Calculated properties

α-GeSe (Pnma)
functional: optB86b-vdW
atomic volume: 23 Å3/atom
expt.: volume = 22.91 Å³/atom (diffraction)

orthorhombic K₂Hf₂O₅ (Pnna, No. 52)
functional: DFT-r2SCAN
net magnetic moment μ: 0.0 μB/atom

FeVO₄-II
functional: DFT-r2SCAN
enthalpy of formation: -2.2 eV per atom
expt.: FeVO4 (P-1): formation enthalpy = -277.72 kcal/mol (298 K)

tetragonal La₈Pt₁₇Sb₁₄ (101) surface (I4cm, No. 108)
functional: RPBE
Ead of H using RPBE: -0.37 eV

monoclinic K₂Sc₂B₂TeO₁₀ (P2₁/c, No. 14)
functional: DFT-r2SCAN
enthalpy of formation: -2.6 eV per atom

rhombohedral AgTaO₃ (R-3c, No. 167), neutral missing O atom (v_{O}), O-rich
functional: DFT-r2SCAN
formation energy E_f: 4.9 eV

orthorhombic Sr₆Mn₃FeO₁₄ (Amm2, No. 38)
functional: DFT-r2SCAN
ρ: 5.54 g/cc
formation energy ΔEcp relative to the most competing phases: 16 meV/atom
cohesive energy per atom: 5.34 eV per atom
DOS at EF: 0.05 per eV per atom

tetragonal In₇GaAs₈ (P-4m2, No. 115)
functional: HSE06+D3
calculated VBM–CBM gap: 0.7 eV

KDyO2 (R-3m)
functional: DFT-HSE06
remark: 4f levels left out
calculated lowest direct bandgap: 5.67 eV

orthorhombic LaAg₂Bi₂ (Cmcm, No. 63)
functional: r2SCAN+rVV10
ρ: 9.90 g/cc
formation energy ΔEcp relative to the most competing phases: 30 meV/atom
cohesive energy per atom: 3.64 eV per atom
DOS at EF: 0.26 per eV per atom

orthorhombic Y₂GaS (Cmcm, No. 63)
functional: r2SCAN+rVV10
modulus of rigidity (G): 56 GPa
Young's modulus: 137 GPa

rhombohedral Bi₂SnSe₄ (R-3m, No. 166)
functional: vdW-DF3-opt2
atomic volume: 28 Å3/atom

tetragonal Cd₂OS (I-42d, No. 122), substitutional Bi impurity at the Cd site (Bi_{Cd})
functional: a hydrogen-like model (on r2SCAN's band mass)
remark: a hydrogen-like estimate
HSE06 donor charge transition level below the conduction band minimum: 0.01 eV
HSE06 ionization energy of the deepest defect level, measured from the nearer band edge: 0.01 eV

tetragonal ZnIn₂SnAs₄ (I-42m, No. 121)
functional: r2SCAN+rVV10
ρ: 5.58 g/cc
formation energy ΔEcp relative to the most competing phases: 6 meV/atom
cohesive energy per atom: 3.13 eV per atom

trigonal SrCa₂Sc₆O₁₂ (P-3, No. 147)
functional: DD-r2SCANH with spin-orbit coupling
calculated VBM–CBM gap: 5.6 eV

Ni12CuGe3 (P4/mmm)
functional: DFT-r2SCAN
atomic volume: 11 Å3/atom

tetragonal KPd₆Se₂ (001) surface (P4/mmm, No. 123)
functional: DFT-r2SCAN
γ_surf: 0.3 J/m²

rhombohedral YScO₂ (01-12) surface (R-3m, No. 166)
functional: DFT-PBEsol
work function Φ: 2.5 eV

Mg3V2O8 (Cmce)
functional: DFT-HSE06
enthalpy of formation: -2.7 eV per atom

SrWN3 (P1)
functional: r2SCAN+rVV10
atomic volume: 14 Å3/atom

trigonal Zr₉O₂N₄ (11-23) surface (P-3c1, No. 165)
functional: DFT-r2SCAN
γ_surf: 1.9 J/m²

Sr2Pt7ZnP3 (I-4m2), neutral Zn vacancy
functional: DFT-r2SCAN
change in net spin moment caused by a single vacancy: 0.00 Bohr magnetons

tetragonal Zr₁₆SnSi₇ (I422, No. 97)
functional: DFT-r2SCAN
ρ: 6.19 g/cc
formation energy ΔEcp relative to the most competing phases: 23 meV/atom
cohesive energy per atom: 6.07 eV per atom
DOS at EF: 0.46 per eV per atom

monoclinic Y₄Bi₈Ta₃NbO₂₈ (P2/m, No. 10)
functional: r2SCANh
calculated lowest direct bandgap: 2.95 eV
bandgap calculated with spin–orbit coupling (SOC): 2.31 eV
ρ: 8.39 g/cc
formation energy ΔEcp relative to the most competing phases: 62 meV/atom